How well do first-principles methods describe Li2ZnSn (Fm-3m)?

### Volume
| source | value | notes |
|---|---|---|
| measured | 18.38 Å³/atom | diffraction |
| r2SCAN meta-GGA | 16.72 Å³/atom | calculated |